Calculated properties

With hybrid DFT (HSE06), we obtain for W3MoO12 (I4mm) (uniaxial ε_[100] = +2.4%, ε_⊥ = 0) a theoretical band-gap energy of 1.41 eV. With vdW-DF-cx, we obtain for S (P42/mnm) a theoretical band-gap energy of 0.00 eV. In experiments on S (orthorhombic, Fddd), the band gap is 2.6 eV. With MS0, we obtain for Pb3SnSe4 (C2/m) (at 1 GPa) (remark: doubtful: the gap is so narrow that the bands may be crossed or inverted) a theoretical band-gap energy of 0.12 eV. Calculations on Ba2HgSbBi (Cmc21) ((001) in-plane biaxial strain of +1.5%, no out-of-plane cell relaxation) with hybrid DFT (HSE06) yield a theoretical band-gap energy of 0.23 eV. Calculations on CH4N2Se (P4/nmm) with HSE06+D3(BJ) yield a theoretical band-gap energy of 4.78 eV. Calculations on Ba3Mg2Cu2As4 (P-3m1) (cell parameters taken from Ba3Mg2Cu2Sb4) with SCAN (remark: doubtful: the gap is so narrow that the bands may be crossed or inverted) yield a theoretical band-gap energy of 0.07 eV. Calculations on ZnO (I4/m) with DD-RSH-CAM yield a theoretical band-gap energy of 4.26 eV. Experiment gives ZnO (phase not stated) a band gap of 3.2 eV (probably optical gap). Calculations on C6Cl4O2 (P21/c) (biaxially strained by +0.75% in the (001) plane) with DFT-LDA yield a theoretical band-gap energy of 1.42 eV. Calculations on TiAl3-type VPt3 (spin-paired calculation) with DFT (r2SCAN) yield a theoretical band-gap energy of 0.00 eV. With PBE0, we obtain for Ca4Zn2As2BiSb (Cm) a theoretical band-gap energy of 1.51 eV. Calculations on W2TiO6 (P-6m2) with hybrid DFT (HSE06) yield a theoretical band-gap energy of 0.00 eV. Calculations on In6GaAs7 (R3) with evGW0@r²SCAN yield a theoretical band-gap energy of 0.40 eV. Calculations on Li8SnSiO8 (Amm2) with hybrid DFT (HSE06) yield a theoretical band-gap energy of 5.30 eV. With DFT-LDA, we obtain for C20H14N2 (P-1) (at 3 GPa) a theoretical band-gap energy of 1.83 eV. Calculations on RuPdSi (P4/nmm) with hybrid DFT (HSE06) yield a theoretical band-gap energy of 0.00 eV. With evGW0@r²SCAN, we obtain for ZrTeSe4 (C2/m) (biaxially strained by +3% in the (100) plane) a theoretical band-gap energy of 0.97 eV. Calculations on MgHg3S4 (R3m) (biaxially strained by +2.4% in the (0001) plane) with evGW0@r²SCAN yield a theoretical band-gap energy of 0.70 eV. With MVS, we obtain for LiTlO (P63mc) a theoretical band-gap energy of 1.22 eV. With DFT-LDA, we obtain for TaSi2 (Pnma) a theoretical band-gap energy of 0.00 eV. As measured, TaSi2 (P6422) has a band gap of 0 eV (a metal, no gap). With DFT (r2SCAN), we obtain for Nb7Ni6 (R-3m) (at 5 GPa) a theoretical band-gap energy of 0.00 eV. Calculations on HfTi2Cr2N5 (R-3m) with hybrid DFT (HSE06) (remark: not the ground state) yield a theoretical band-gap energy of 0.00 eV. With GAM, we obtain for HfSi4C4Sn (Cm) ((001) in-plane biaxial strain of +3%, no out-of-plane cell relaxation) a theoretical band-gap energy of 0.00 eV. With r²SCANh, we obtain for tellurantimony (Sb2Te3) (under +1.12% shear between [1-100] and [0001]) a theoretical band-gap energy of 0.50 eV. In the lab, unstrained Sb2Te3 (tetradymite, R-3m) shows a band gap of 0.3 eV (298 K). With r²SCAN+rVV10, we obtain for MoRu2 (C2/m) (uniaxial ε_[100] = +3%, ε_⊥ = 0) a theoretical band-gap energy of 0.00 eV. Calculations on Hg3Zn3Se4Te2 (P3m1) (-3% uniaxial strain along [0001]) with hybrid DFT (HSE06) yield a theoretical band-gap energy of 0.63 eV. With SOGGA, we obtain for MnPt2Al4 (R-3m) a theoretical band-gap energy of 0.00 eV. Calculations on C4H12F4O2Se2Sn2 (P-1) (at 1.5 GPa) with HSE06+D3(BJ) yield a theoretical band-gap energy of 4.66 eV. Calculations on CaHfO3 (P63/mmc) with MGGAC yield a theoretical band-gap energy of 4.59 eV. With DFT (PBEsol), we obtain for Ta2Ag9Ni (I4/mmm) (I4/mmm ordering, 56% unlike pairs) a theoretical band-gap energy of 0.00 eV. With DFT (PBEsol), we obtain for orthorhombic CaZrO3 (at 4 GPa) a theoretical band-gap energy of 4.07 eV. With DFT (PBEsol), we obtain for Hf3Fe2Ni (I4/mmm) (I4/mmm ordering, 56% unlike pairs) a theoretical band-gap energy of 0.00 eV. Calculations on RuCo2Ni2Si10 (R3m) with DFT-LDA yield a theoretical band-gap energy of 0.00 eV.